Zn2Cl3Br [P3m1]; PBE+D3; relative permittivity εr (electronic contribution, averaged over directions) 3.841
tetragonal perovskite BTO; DFT (PBE); relative permittivity εr (electronic contribution, averaged over directions) 6.093; direction-averaged n(0) 2.468; linear birefringence (e-ray index minus o-ray index) -0.156; vs expt.: electronic permittivity 5.8 (square of refractive index), refractive index 2.4 (average), size of the birefringence 0.097 (single crystal, at 450 nm)
Cd2SeS [Pmn21]; DFT (PBE) (remark: doubtful); relative permittivity εr (electronic contribution, averaged over directions) 7.479; direction-averaged n(0) 2.735; vs expt.: Cd2SeS (alloy, P63mc): refractive index 2.35 (film, transmission)
ZnTe [F-43m]; DFT (PBEsol) (remark: doubtful); relative permittivity εr (electronic contribution, averaged over directions) 9.095; vs expt.: electronic permittivity 7.28
ScYN2 [P3m1]; DFT (PBE); relative permittivity εr (electronic contribution, averaged over directions) 7.091; direction-averaged n(0) 2.663
Ga2AlPAs2 [P3m1], -0.5% biaxial strain in the (0001) plane; DFT (PBE) (remark: doubtful); relative permittivity εr (electronic contribution, averaged over directions) 11.40
Al4PSb2As [Pm]; DFT (PBEsol) (remark: doubtful); relative permittivity εr (electronic contribution, averaged over directions) 10.79; direction-averaged n(0) 3.284
cubic cesium antimonide [Fm-3m]; DFT (PBEsol) (remark: doubtful); relative permittivity εr (electronic contribution, averaged over directions) 8.149; direction-averaged n(0) 2.855; vs expt.: Cs3Sb (phase not stated): refractive index 3.81 (at 650 nm)
Ti4PdPt3Sn4 [P-43m], on the lattice of Ti4PdPt3Ge4; DFT (PBEsol) (remark: doubtful); relative permittivity εr (electronic contribution, averaged over directions) 18.90; direction-averaged n(0) 4.348
SnO2 (tin dioxide) [C2/c]; DFT (PBEsol) (remark: doubtful); relative permittivity εr (electronic contribution, averaged over directions) 4.067; direction-averaged n(0) 2.017; vs expt.: SnO2 (P42/mnm): electronic permittivity 4.05 (average over crystal directions), refractive index 2 (mean index)
GePN3 [Amm2]; DFT (PBE) (remark: doubtful); relative permittivity εr (electronic contribution, averaged over directions) 4.906; direction-averaged n(0) 2.215
AlGaN2 [P3m1]; DFT-LDA; relative permittivity εr (electronic contribution, averaged over directions) 5.188; direction-averaged n(0) 2.278; linear birefringence (e-ray index minus o-ray index) 0.037; vs expt.: Al0.5Ga0.5N (alloy, P63mc): electronic permittivity 4.4 (film, in the basal plane, infrared ellipsometry)
MgZnO2 [P-4m2]; r2SCAN meta-GGA; relative permittivity εr (electronic contribution, averaged over directions) 3.448; direction-averaged n(0) 1.857
Mo4Se5Te3 [Pm]; r2SCAN+D3(BJ)-ATM (remark: doubtful); relative permittivity εr (electronic contribution, averaged over directions) 13.79; direction-averaged n(0) 3.714
rutile hafnia, +3.6% uniaxial strain along [100]; r2SCAN meta-GGA; relative permittivity εr (electronic contribution, averaged over directions) 4.367; vs expt.: unstrained HfO2 (phase not stated): electronic permittivity 4 (from refractive index squared)
zinc blende cadmium sulphide [F-43m], +0.75% biaxial strain in the (111) plane; DFT (PBE) (remark: doubtful); relative permittivity εr (electronic contribution, averaged over directions) 6.268; direction-averaged n(0) 2.504; vs expt.: unstrained CdS (hawleyite, F-43m): refractive index 2.5 (at 589 nm); unstrained CdS (zincblende, F-43m): electronic permittivity 5.27
LiCu4BiO4 [C2]; DFT (PBEsol) (remark: doubtful); relative permittivity εr (electronic contribution, averaged over directions) 8.746
Mg3PAs [Pmm2]; DFT (PBEsol) (remark: doubtful); relative permittivity εr (electronic contribution, averaged over directions) 8.044
MgZn3O4 [P3m1], -3% uniaxial strain along [0001], other dimensions held; DFT (PBE) (remark: doubtful); relative permittivity εr (electronic contribution, averaged over directions) 4.342
cubic aluminum phosphide, +2% biaxial strain in the (001) plane, other dimensions held; PBE+D3; relative permittivity εr (electronic contribution, averaged over directions) 8.190; direction-averaged n(0) 2.862; linear birefringence (e-ray index minus o-ray index) -0.019; vs expt.: unstrained AlP (F-43m): refractive index 3.03 (near band-gap wavelength); unstrained AlP (cubic, F-43m): electronic permittivity 7.4
stannite CuZn2GaS4, -0.75% uniaxial strain along [001]; DFT (PBEsol) (remark: doubtful); relative permittivity εr (electronic contribution, averaged over directions) 7.173; direction-averaged n(0) 2.678
Ba2LuNbO6 [Fm-3m]; DFT (PBE); relative permittivity εr (electronic contribution, averaged over directions) 4.788; direction-averaged n(0) 2.188; linear birefringence (e-ray index minus o-ray index) 0.000
YAlO3 [R-3c]; DFT (PBE); relative permittivity εr (electronic contribution, averaged over directions) 4.232; direction-averaged n(0) 2.057; linear birefringence (e-ray index minus o-ray index) -0.049; vs expt.: YAlO3 (Pnma): refractive index 1.95, size of the birefringence 0.017 (single crystal, at 589 nm); YAlO3 (orthorhombic distorted perovskite (Pbnm), Pnma): electronic permittivity 3.677 (single crystal, along a, 300 K, spectroscopic ellipsometry)
ScInSe3 [P3m1]; PBE+D3(BJ) (remark: doubtful); relative permittivity εr (electronic contribution, averaged over directions) 7.746; direction-averaged n(0) 2.783